Simulation summary

Ga2InBAs4 (Pm), +3.6% biaxial strain in the (001) plane
functional: r²SCAN
lattice constant a: 6.758 Å
lattice constant b: 4.041 Å
lattice constant c: 6.688 Å
density: 5.136 g/cm³
mean distance to the nearest neighbour: 2.339 Å
shortest distance from B to its first shell of neighbours: 2.125 Å

Cu3Al (P4/mmm), -1.5% uniaxial strain along [001]
functional: PBE
lattice constant a: 3.702 Å
lattice constant c: 3.689 Å
density: 7.147 g/cm³
mean distance to the nearest neighbour: 2.613 Å
shortest distance from Al to its first shell of neighbours: 2.613 Å
longest distance from Al to its first shell of neighbours: 2.618 Å

triclinic ordered Sn0.5Si0.25Ge0.25O2 (P1, no. 1)
functional: PBEsol
lattice constant a: 5.227 Å
lattice constant b: 5.239 Å
lattice constant c: 9.146 Å
density: 3.563 g/cm³
mean distance to the nearest neighbour: 1.782 Å
shortest distance from Ge to its first shell of neighbours: 1.746 Å

rhombohedral InB3N2As2 (R3m, no. 160)
functional: PBEsol
lattice constant a: 3.263 Å
lattice constant c: 31.97 Å
density: 5.494 g/cm³
mean distance to the nearest neighbour: 1.768 Å
shortest distance from As to its first shell of neighbours: 2.014 Å
longest distance from As to its first shell of neighbours: 2.057 Å

orthorhombic VGaS4 (Cmmm, no. 65), at p = 12 GPa
functional: PBEsol
lattice constant a: 7.608 Å
lattice constant b: 7.868 Å
lattice constant c: 3.287 Å
density: 4.201 g/cm³
mean distance to the nearest neighbour: 2.251 Å
longest distance from Ga to its first shell of neighbours: 2.377 Å

rhombohedral AgLaO2 (R-3m, no. 166), at p = 10 GPa
functional: PBEsol
lattice constant a: 3.675 Å
lattice constant c: 17.86 Å
density: 6.647 g/cm³
mean distance to the nearest neighbour: 2.064 Å
shortest distance from O to its first shell of neighbours: 1.969 Å
longest distance from O to its first shell of neighbours: 1.969 Å

sinoite (Si2N2O), +2.4% axial strain in the [100] direction
functional: LDA
lattice constant a: 9.100 Å
lattice constant b: 5.451 Å
lattice constant c: 4.829 Å
density: 2.778 g/cm³
mean distance to the nearest neighbour: 1.670 Å
shortest distance from Si to its first shell of neighbours: 1.637 Å
observed: Si2N2O (Cmc21): a = 8.872, b = 5.492, c = 4.849 Å (diffraction, on the paper's own axes); unstrained Si2N2O (orthorhombic, Cmc21): density = 2.81 g/cm³ (theoretical density)

tetrataenite (FeNi), -1.2% (001) biaxial strain
functional: PBEsol
lattice constant a: 2.446 Å
lattice constant c: 3.584 Å
density: 8.869 g/cm³
mean distance to the nearest neighbour: 2.446 Å
shortest distance from Ni to its first shell of neighbours: 2.446 Å
longest distance from Ni to its first shell of neighbours: 2.491 Å
observed: unstrained FeNi (P4/mmm): a = 2.533, c = 3.582 Å (diffraction); unstrained FeNi (tetrataenite, P4/mmm): density = 8.28 g/cm³